According to r²SCAN, ZrCuNS in R-3m, rhombohedral has a volume of 14.2 Å³/atom.
According to r²SCAN+U, K2Mn3(SO4)3(OH)2·2H2O in Cmc21, orthorhombic has a volume of 11.6 Å³/atom.
At the r²SCAN level, TaNiSi in Pnma shows a volume of 13.2 Å³/atom.
According to r²SCAN, La2CuIn3 intermetallic in Pmm2, orthorhombic has a volume of 26.8 Å³/atom.
At the r²SCAN+rVV10 level, the barium neptunium sulfide Ba4Np3S10 in I4/mmm, tetragonal shows a volume of 29.2 Å³/atom.
According to r²SCAN, Ba3Sr2Ca3 in Immm has a volume of 55.1 Å³/atom.
At the r²SCAN level, Al2Sc6ON in Fm-3m, cubic shows a volume of 16.9 Å³/atom.
At the r²SCAN level, the calcium indium oxide Ca4In2O in I41/amd, tetragonal shows a volume of 23.9 Å³/atom.
At the r²SCAN level, the terbium iron aluminum sulfide Tb3FeAlS7 in P63, hexagonal shows a volume of 20.6 Å³/atom.
At the r²SCAN+U level, MnNiAsO6 in P-31c, trigonal shows a volume of 9.6 Å³/atom.
At the r²SCAN level, Fe3Ir intermetallic in Pmmn, orthorhombic shows a volume of 12.5 Å³/atom.
At the r²SCAN level, YSc2S2 in R-3m shows a volume of 21.1 Å³/atom.
At the r²SCAN level, Ba2PdIrO6 in C2/m shows a volume of 15.0 Å³/atom.
According to r²SCAN+rVV10, Ca3GeBr2 in Immm, orthorhombic has a volume of 28.5 Å³/atom.
At the r²SCAN level, Sr3Cu2Au4 intermetallic in C2/m, monoclinic shows a volume of 24.4 Å³/atom.
According to r²SCAN+rVV10, the cesium gallium sulfide CsGaS3 in P21/c, monoclinic has a volume of 28.2 Å³/atom.
At the r²SCAN level, SrCaRh2Zn intermetallic in Imm2, orthorhombic shows a volume of 21.2 Å³/atom.
According to r²SCAN, HgMn(SeCN)4 in I-4 has a volume of 22.6 Å³/atom. As measured, it has a volume of 21.46 Å³/atom (295 K, diffraction).
At the r²SCAN level, ErPtIn intermetallic in P-62m, hexagonal shows a volume of 21.1 Å³/atom. Experimentally, it has a volume of 20.89 Å³/atom (diffraction).
According to r²SCAN, the hafnium nickel germanide Hf4Ni7Ge6 in Im-3m, cubic has a volume of 14.2 Å³/atom.
According to r²SCAN+rVV10, the rubidium antimonide RbSb2 in C2/m, monoclinic has a volume of 40.0 Å³/atom.
According to r²SCAN, Ba6RuAu in R-3 has a volume of 49.6 Å³/atom.
According to r²SCAN, Y4ScAg in P4/mmm has a volume of 28.9 Å³/atom.
At the r²SCAN level, the copper scandium selenide Cu2ScSe3 in C2/m, monoclinic shows a volume of 21.0 Å³/atom.